Computed values

MnFePd2Ni4 (space group #25) was studied in DFT (PBEsol), where its unit-cell edge length a equals 3.621 Å, its b-axis lattice constant equals 3.637 Å and its unit cell dimension c equals 7.243 Å.
1T-niobium disulfide (space group #164) was studied in r2SCAN+D3(BJ), where its unit-cell edge length a equals 3.370 Å and its unit cell dimension c equals 5.881 Å. In experiments on NbS2 (P-3m1), a = 3.42, c = 5.938 Å (film, 293 K, synchrotron powder XRD).
Within r2SCAN+D3(BJ), a Si substitutional on B (SiB) in CaB2N4H16 (space group #12) (site fraction 1/6) is found to have a unit-cell edge length a of 10.12 Å, a b-axis lattice constant of 8.543 Å, a unit cell dimension c of 4.574 Å, a ⟨d_NN⟩ (dopant site, 4-fold coordination) of 1.530 Å and a relative variation of the volume per atom of 4.103 %.
RuAgCuO4 (space group #74) was studied in DFT (r2SCAN), where its unit-cell edge length a equals 5.612 Å, its b-axis lattice constant equals 6.010 Å and its unit cell dimension c equals 10.05 Å.
Within DFT (r2SCAN), a Mn substitutional on Rh (MnRh) in Mg2RhAu (space group #225) (site fraction 1/8) is found to have a unit-cell edge length a of 6.352 Å, a ⟨d_NN⟩ (dopant site, 8-fold coordination) of 2.842 Å and a relative variation of the volume per atom of 1.381 %.
A Si substitutional on Ge (SiGe) in Cu2GeS3 (copper germanium sulfide) (space group #36) (site fraction 1/6) was studied in DFT (r2SCAN), where its unit-cell edge length a equals 11.06 Å, its b-axis lattice constant equals 6.422 Å, its unit cell dimension c equals 6.133 Å, its ⟨d_NN⟩ (dopant site, 4-fold coordination) equals 2.167 Å and its relative variation of the volume per atom equals -0.762 %.
A Hg substitutional on Al (HgAl) (site 2 of 3) in GaAlP2 (space group #5) (site fraction 1/9) was studied in DFT (r2SCAN), where its unit-cell edge length a equals 5.465 Å, its b-axis lattice constant equals 16.53 Å, its unit cell dimension c equals 5.478 Å, its ⟨d_NN⟩ (dopant site, 4-fold coordination) equals 2.513 Å and its relative variation of the volume per atom equals 0.997 %.
Ti5Zn2Al (space group #139) was studied in DFT (r2SCAN), where its unit-cell edge length a equals 3.997 Å and its unit cell dimension c equals 15.91 Å.
A Ge substitutional on C (GeC) (site 7 of 7) in TaSi6C7 (space group #160) (14.3% Ge-doped) was studied in DFT (r2SCAN), where its unit-cell edge length a equals 3.168 Å, its unit cell dimension c equals 57.89 Å, its ⟨d_NN⟩ (dopant site, 4-fold coordination) equals 2.328 Å and its relative variation of the volume per atom equals 9.993 %.
Within DFT (r2SCAN), a Ga substitutional on Si (GaSi) in Mo4C3Si (space group #25) (site fraction 1/4) is found to have a unit-cell edge length a of 2.961 Å, a b-axis lattice constant of 5.993 Å, a unit cell dimension c of 5.220 Å, a ⟨d_NN⟩ (dopant site, 6-fold coordination) of 2.424 Å and a relative variation of the volume per atom of 0.406 %.
Pd4Ga3Ge (space group R3) was studied in DFT (r2SCAN), where its unit-cell edge length a equals 6.986 Å and its unit cell dimension c equals 8.467 Å.
Sn substituting for Si in HfNi2Si2 (space group I4/mmm) (1 in 10) was studied in DFT (r2SCAN), where its unit-cell edge length a equals 3.766 Å, its unit cell dimension c equals 9.727 Å, its ⟨d_NN⟩ (dopant site, 5-fold coordination) equals 2.457 Å and its relative variation of the volume per atom equals 3.418 %.
Within DFT (r2SCAN), a W substitutional on Cd (WCd) in CdAs2 (cadmium diarsenide) (space group #98) (site fraction 1/8) is found to have a unit-cell edge length a of 8.068 Å, a unit cell dimension c of 4.581 Å, a ⟨d_NN⟩ (dopant site, 4-fold coordination) of 2.526 Å and a relative variation of the volume per atom of -2.263 %.
A Mo substitutional on Fe (MoFe) in ScMnFe4 (space group #216) (25% Mo-doped) was studied in DFT (r2SCAN) (remark: doubtful), where its unit-cell edge length a equals 7.012 Å, its ⟨d_NN⟩ (dopant site, 6-fold coordination) equals 2.474 Å and its relative variation of the volume per atom equals 2.627 %.
Within DFT (r2SCAN), a Na substitutional on Ca (NaCa) in CaMg4Au2 (space group #136) (site fraction 1/4) is found to have a unit-cell edge length a of 8.350 Å, a unit cell dimension c of 4.413 Å, a ⟨d_NN⟩ (dopant site, 18-fold coordination) of 3.588 Å and a relative variation of the volume per atom of 0.277 %.
Within DFT (r2SCAN), an In substitutional on Mn (InMn) in MnAl (manganese aluminum) (space group #221) (site fraction 1/16) is found to have a unit-cell edge length a of 3.052 Å, a ⟨d_NN⟩ (dopant site, 8-fold coordination) of 2.768 Å and a relative variation of the volume per atom of 2.071 %.
A Se substitutional on Si (SeSi) in ZnSiO3 (zinc metasilicate) (space group #72) (site fraction 1/8) was studied in hybrid DFT (HSE06), where its unit-cell edge length a equals 9.258 Å, its b-axis lattice constant equals 10.50 Å, its unit cell dimension c equals 5.646 Å, its ⟨d_NN⟩ (dopant site, 4-fold coordination) equals 1.812 Å and its relative variation of the volume per atom equals -2.098 %.
A Pb substitutional on Bi (PbBi) (6-fold site) in ScBi3O6 (space group #14) (site fraction 1/12) was studied in hybrid DFT (HSE06), where its unit-cell edge length a equals 5.664 Å, its b-axis lattice constant equals 6.198 Å, its unit cell dimension c equals 9.967 Å, its ⟨d_NN⟩ (dopant site, 6-fold coordination) equals 2.380 Å and its relative variation of the volume per atom equals -0.210 %.
Within DFT (r2SCAN), Ag5Cu3 (space group #166) is found to have a unit-cell edge length a of 2.816 Å and a unit cell dimension c of 53.29 Å.
Sr2TeH2 (space group #139) was studied in DFT (r2SCAN), where its unit-cell edge length a equals 4.170 Å, its unit cell dimension c equals 13.02 Å, its volumetric mass density equals 4.470 g/cm3, its avg. NN distance r_NN equals 2.691 Å and its smallest interatomic separation equals 2.487 Å.
A Si substitutional on Al (SiAl) (site 2 of 4) in Ga2Al4AsSb5 (space group #156) (site fraction 1/16) was studied in DFT (r2SCAN), where its unit-cell edge length a equals 4.311 Å, its unit cell dimension c equals 21.01 Å, its ⟨d_NN⟩ (dopant site, 4-fold coordination) equals 2.635 Å and its relative variation of the volume per atom equals 0.162 %.
Y2Ru3Ni (space group #166) was studied in DFT (r2SCAN), where its unit-cell edge length a equals 5.218 Å, its unit cell dimension c equals 13.00 Å, its volumetric mass density equals 8.768 g/cm3, its avg. NN distance r_NN equals 2.764 Å and its mean nearest-neighbour (NN) distance of yttrium for a coordination number of 16 equals 3.112 Å.
Within DFT (r2SCAN), a Ru substitutional on Cu (RuCu) in Ba2CuO3 (space group #71) (site fraction 1/5) is found to have a unit-cell edge length a of 3.794 Å, a b-axis lattice constant of 4.224 Å, a unit cell dimension c of 13.04 Å, a ⟨d_NN⟩ (dopant site, 4-fold coordination) of 1.949 Å and a relative variation of the volume per atom of 2.302 %.
Within DFT (PBEsol), CsUAuSe3 (space group Cmcm) is found to have a unit-cell edge length a of 4.124 Å, a b-axis lattice constant of 15.84 Å, a unit cell dimension c of 10.54 Å, a volumetric mass density of 7.768 g/cm3, an avg. NN distance r_NN of 2.778 Å and a smallest interatomic separation of 2.544 Å.
Within DFT (r2SCAN), Sr2YAgSe4 (space group P2/m) is found to have a unit-cell edge length a of 7.333 Å, a b-axis lattice constant of 4.276 Å and a unit cell dimension c of 7.411 Å.
CuSnAsS4 (space group Imma) was studied in DFT (r2SCAN), where its unit-cell edge length a equals 7.318 Å, its b-axis lattice constant equals 7.503 Å and its unit cell dimension c equals 10.32 Å.
TaMoIr3Co3 (space group Amm2) was studied in DFT (r2SCAN) (remark: doubtful: the cells may be in different spin or electronic states, so their differences needn't come from the stated change), where its unit-cell edge length a equals 4.277 Å, its b-axis lattice constant equals 5.395 Å, its unit cell dimension c equals 9.171 Å, its volumetric mass density equals 16.17 g/cm3, its avg. NN distance r_NN equals 2.560 Å and its mean nearest-neighbour (NN) distance of molybdenum for a coordination number of 12 equals 2.663 Å.
Within DFT (r2SCAN), PdAu (space group C2/m) is found to have a unit-cell edge length a of 9.409 Å, a b-axis lattice constant of 2.869 Å and a unit cell dimension c of 4.879 Å.
Within DFT (r2SCAN), Fe2AlGe (space group #221) is found to have a unit-cell edge length a of 5.673 Å.
Within DFT (PBEsol), a Zn substitutional on Fe (ZnFe) (site 3 of 3) in Ba3TiFe2O9 (space group #164) (site fraction 1/4) is found to have a unit-cell edge length a of 5.621 Å, a unit cell dimension c of 13.67 Å, a ⟨d_NN⟩ (dopant site, 6-fold coordination) of 2.081 Å and a relative variation of the volume per atom of 1.216 %.
A P substitutional on Ga (PGa) in InGaO3 II (25% P-doped) was studied in DFT (r2SCAN), where its unit-cell edge length a equals 3.382 Å, its unit cell dimension c equals 12.00 Å, its ⟨d_NN⟩ (dopant site, 5-fold coordination) equals 1.987 Å and its relative variation of the volume per atom equals 2.159 %.
A Cu substitutional on Al (CuAl) in AlB2 (aluminum diboride) (space group #191) (site fraction 1/18) was studied in DFT (r2SCAN), where its unit-cell edge length a equals 2.997 Å, its unit cell dimension c equals 3.252 Å, its ⟨d_NN⟩ (dopant site, 12-fold coordination) equals 2.391 Å and its relative variation of the volume per atom equals -0.273 %.